At the LDA level, Cu2CrS4 [P-42m] (+1% biaxial strain in the (001) plane) shows a cell volume per atom of 18.8 Å³/atom. At the HSE level, MgCa2S3 [Immm] shows a cell volume per atom of 21.3 Å³/atom. According to TM, Ag2CdSnS4 [I-42m] has a cell volume per atom of 24.2 Å³/atom. According to BLYP, A15 Cr3Si (-1% biaxial strain in the (111) plane) has a cell volume per atom of 11.8 Å³/atom. Experimentally, unstrained Cr3Si (Pm-3n) has a volume of 11.81 Å³/atom (diffraction). According to r²SCAN, ordered Sn0.8Ge0.2Te [R-3m] has a cell volume per atom of 31.1 Å³/atom. According to PET-OMAD-S (machine-learned potential), LaTaSi [P4/nmm] has a cell volume per atom of 22.6 Å³/atom. At the r²SCAN level, InGa5Sb6 [P3m1] (-3% biaxial strain in the (10-10) plane) shows a cell volume per atom of 28.6 Å³/atom. At the MACE-MPA-0 (machine-learned potential) level, CaFe2HfO6 [R3] (remark: not the ground state) shows a cell volume per atom of 11.9 Å³/atom. According to r2SCAN+SOC, ScVB4 [Immm] has a cell volume per atom of 8.8 Å³/atom. According to SCAN+rVV10, VNi2Pd [P4/mmm] has a cell volume per atom of 12.0 Å³/atom. According to BEEF-vdW, HfZr2MoN4 [Pmmm] has a cell volume per atom of 11.6 Å³/atom. According to GGA-PBEsol, MoV5 [Cmmm] has a cell volume per atom of 13.3 Å³/atom. According to HISS, ZrRuAuZn [Pmmm] has a cell volume per atom of 16.1 Å³/atom. At the r²SCAN level, Mn2FeOsSi8 [I4/mmm] shows a cell volume per atom of 13.1 Å³/atom. According to r²SCAN, TaPd2Al [P4/mmm] (-1% biaxial strain in the (001) plane) has a cell volume per atom of 14.9 Å³/atom. At the optPBE-vdW level, MgAgGaSe2S [P1] shows a cell volume per atom of 25.2 Å³/atom.